DFT results

At the r2SCAN meta-GGA level, CrVO4-type aluminum phosphate (remark: without LO-TO splitting) shows a highest-frequency Γ mode without LO–TO splitting of 1198 cm^-1.
At the GGA-PBEsol level, rhombohedral GaVO3 [R-3] (keeping the VAlO3 lattice) (remark: without LO-TO splitting) shows a highest-frequency Γ mode without LO–TO splitting of 737 cm^-1.
At the MACE-MPA-0 (machine-learned potential) level, TaNbW6 [P4/mmm] (remark: without LO-TO splitting) shows a highest-frequency Γ mode without LO–TO splitting of 247 cm^-1.
At the r2SCAN meta-GGA level, Zr2Co2NiPd [C2/m] (remark: without LO-TO splitting) shows a highest-frequency Γ mode without LO–TO splitting of 319 cm^-1.
According to PET-OMat-S+D3(BJ) (machine-learned potential), rhombohedral Sb2Se2Te [R3m] (uniaxially strained by -2% along [0001]) (remark: without LO-TO splitting) has a highest-frequency Γ mode without LO–TO splitting of 186 cm^-1.
According to GGA-PBEsol, LaNiCuGa [R3m] (+3% uniaxial strain along [1-100], other dimensions held) (remark: without LO-TO splitting) has a highest-frequency Γ mode without LO–TO splitting of 225 cm^-1.
According to PET-OMAD-S (machine-learned potential), hexagonal IrLiS2 [P63/mmc] (remark: without LO-TO splitting) has a highest-frequency Γ mode without LO–TO splitting of 358 cm^-1.
According to r2SCAN meta-GGA, rock-salt SrO [Fm-3m] (+1.2% biaxial strain in the (110) plane) (remark: without LO-TO splitting) has a highest-frequency Γ mode without LO–TO splitting of 215 cm^-1. In experiments on unstrained SrO (Fm-3m), the highest zone-centre phonon is 227 cm⁻¹ (infrared dielectric response).
At the vdW-DF2 level, rhombohedral SbAlF6 [R-3] (remark: without LO-TO splitting) shows a highest-frequency Γ mode without LO–TO splitting of 530 cm^-1.
At the PBEsol+D3(BJ) level, tetragonal Al2GaP2As [I-4m2] (remark: without LO-TO splitting) shows a highest-frequency Γ mode without LO–TO splitting of 449 cm^-1.
At the PET-OMat-S (machine-learned potential) level, rhombohedral Ga5N2P2As [R3m] (remark: without LO-TO splitting) shows a highest-frequency Γ mode without LO–TO splitting of 575 cm^-1.
According to HSE06 hybrid DFT, orthorhombic lutetium monosilicide [Cmcm] (remark: without LO-TO splitting) has a highest-frequency Γ mode without LO–TO splitting of 367 cm^-1.
According to GGA-PBEsol, zinc blende indium antimonide (+3% (001) biaxial strain) (remark: without LO-TO splitting) has a highest-frequency Γ mode without LO–TO splitting of 168 cm^-1. Experimentally, unstrained InSb (zincblende, F-43m) has a highest zone-centre phonon of 179.6 cm⁻¹ (300 K, polarized micro-Raman).
At the GGA-PBEsol level, monoclinic BiHgOSe [C2] (remark: without LO-TO splitting) shows a highest-frequency Γ mode without LO–TO splitting of 439 cm^-1.
At the HSE06 hybrid DFT level, tetragonal Pt5IrNb2 [I4/mmm] (uniaxially strained by -2% along [100]) (remark: without LO-TO splitting) shows a highest-frequency Γ mode without LO–TO splitting of 188 cm^-1.
At the r2SCAN meta-GGA level, monoclinic Ir7NiTa4 [C2/m] ((001) plane strained biaxially by +2%, remaining dimensions unchanged) (remark: without LO-TO splitting) shows a highest-frequency Γ mode without LO–TO splitting of 188 cm^-1.
According to PET-MAD-S 1.6 (machine-learned potential), cubic InCu7 [Fm-3m] (remark: without LO-TO splitting) has a highest-frequency Γ mode without LO–TO splitting of 260 cm^-1.
At the PET-OMat-S (machine-learned potential) level, tetragonal AuCuLa10 [I4/mmm] (remark: without LO-TO splitting) shows a highest-frequency Γ mode without LO–TO splitting of 98 cm^-1.
At the rev-vdW-DF2 level, monoclinic ZrTi2C [C2/m] (remark: without LO-TO splitting) shows a highest-frequency Γ mode without LO–TO splitting of 640 cm^-1.
At the HSE06 hybrid DFT level, chalcopyrite silver gallium selenide (remark: without LO-TO splitting) shows a highest-frequency Γ mode without LO–TO splitting of 241 cm^-1. Measurements on AgGaSe2 (I-42d) find a highest zone-centre phonon of 254.8 cm⁻¹ (Raman scattering).
At the GGA-PBEsol level, trigonal ZnCd3S3Te [P3m1] (+3% (0001) biaxial strain) (remark: without LO-TO splitting) shows a highest-frequency Γ mode without LO–TO splitting of 309 cm^-1.
At the r2SCAN meta-GGA level, monoclinic Al2InNAs2 [Cm] (keeping the InAl2NSb2 lattice) (remark: without LO-TO splitting) shows a highest-frequency Γ mode without LO–TO splitting of 828 cm^-1.
According to SevenNet-l3i5 (machine-learned potential), cubic Zr8CN [Fm-3m] (remark: without LO-TO splitting) has a highest-frequency Γ mode without LO–TO splitting of 473 cm^-1.
According to r2SCAN meta-GGA, monoclinic TlNaRb2I4 [P2/m] (remark: without LO-TO splitting) has a highest-frequency Γ mode without LO–TO splitting of 109 cm^-1.